Calculated properties

Formula & Symmetry & System & Functional & Remark & Result & measured \\
\hline
rhombohedral In4AlAs4Sb & R3m & - & hybrid DFT (HSE06) & - & formation energy -0.34 eV/atom & - \\
ScGaN2 & R-3m & -2% uniaxial strain along [0001] & DFT (r2SCAN) & - & theoretical band-gap energy 1.83 eV & - \\
cubic FeNbF6 (iron niobium fluoride) & Fm-3m & -0.5% (001) biaxial strain & MVS & - & magnetic moment 0.38 Bohr magnetons per atom & - \\
tetragonal ZrTiPt2Si2 (zirconium titanium platinum silicide) & P-4m2 & - & PET-OMAD-S (machine-learned potential) & - & C44 75.94 GPa; ν_VRH 0.329; isotropic aggregate V_P 5.290 km s⁻¹; shear sound speed (polycrystalline) 2.668 km s⁻¹; Θ_D (elastic) 342.1 K & - \\
TiS & P63/mmc & - & DFT (LDA) & without LO-TO splitting & top zone-centre optical mode 371 1/cm & - \\
cubic Ti-W-Pt compound Ti2WPt & Fm-3m & - & EAM (force field) & - & isotropic aggregate V_P 4.908 km s⁻¹; shear sound speed (polycrystalline) 2.231 km s⁻¹; Θ_D (elastic) 292.3 K & - \\
monoclinic SiO2 & P2_1/c & - & DFT (r2SCAN) & - & distance from oxygen to the closest atom in its first coordination shell 1.609 Å; first-shell O bond distance (max.) 1.614 Å & - \\
3R β-CuCNS & - & uniaxially strained by +1% along [11-20] & DFT (PBEsol) & - & softest optical mode frequency at q = 0 (negative if unstable) 128.0 1/cm; mean clamped-ion dielectric constant 5.035; mean long-wavelength refractive index 2.244 & - \\
akimotoite (MgSiO3) & R-3 & +6.75% shear strain between [11-20] and [0001] & DFT (PBEsol) & - & strain energy E_s 12.85 meV per atom; shearing stress 6.857 GPa & - \\
monoclinic Ag2ZnIn2Se4S & Cm & - & DFT (PBEsol) & - & softest optical mode frequency at q = 0 (negative if unstable) 24.66 1/cm & - \\
cubic Zr-Au-Cu compound ZrAuCu4 & F-43m & - & AM05 & - & average DOS within approximately ±0.2 eV of the Fermi level 0.554 states/eV per atom & - \\
ZnS & P3m1 & -1% biaxial strain in the (11-20) plane & DFT (r2SCAN) & without LO-TO splitting & top zone-centre optical mode 347 1/cm & unstrained ZnS (F-43m): highest zone-centre phonon 277 cm⁻¹ (Raman scattering at room temperature) \\